First-principles data

CsCe12O24 (P-3m1); r2SCAN; mean atomic volume 14.2 Å³ per atom
KTaMoO6 (Cc); HSE06; mean atomic volume 15.9 Å³ per atom
BeV2O6 (beryllium vanadium oxide) (C2/c); r2SCAN+U; mean atomic volume 15.1 Å³ per atom
W2Be3Si (P63/mmc); r2SCAN; mean atomic volume 10.9 Å³ per atom
Sr12Ag4Te15 (strontium silver telluride) (C2/m); r2SCAN; mean atomic volume 35.6 Å³ per atom
β′-MoO3; r2SCAN; mean atomic volume 13.4 Å³ per atom; vs experiment: volume = 13.18 Å³/atom (diffraction)
Hf3N2Te (P63/mmc); r2SCAN; mean atomic volume 15.0 Å³ per atom
BaAl2C2 (barium aluminum carbide) (P-3m1); r2SCAN; mean atomic volume 15.3 Å³ per atom
intermetallic MnAl2 (C2/c); r2SCAN; mean atomic volume 14.1 Å³ per atom
Ca4Hf3TiO12 (calcium hafnium titanium oxide) (R-3); r2SCAN; mean atomic volume 13.1 Å³ per atom
wolframite-type NbInO4; r2SCAN; mean atomic volume 12.1 Å³ per atom; vs experiment: volume = 11.96 Å³/atom (diffraction)
Sb2SiO5 (C2/c); HSE06; mean atomic volume 14.2 Å³ per atom
CaSe2O5 (C2/c); r2SCAN; mean atomic volume 16.0 Å³ per atom; vs experiment: CaSe2O5 (Pbca): volume = 14.98 Å³/atom (diffraction)
W2TeSe3 (P3m1); r2SCAN+rVV10; mean atomic volume 21.8 Å³ per atom
Ta5La4PbCs3O21 (P1); r2SCAN; mean atomic volume 17.9 Å³ per atom
Ba4Sc6O13 (barium scandium oxide) (Iba2); r2SCAN; mean atomic volume 14.9 Å³ per atom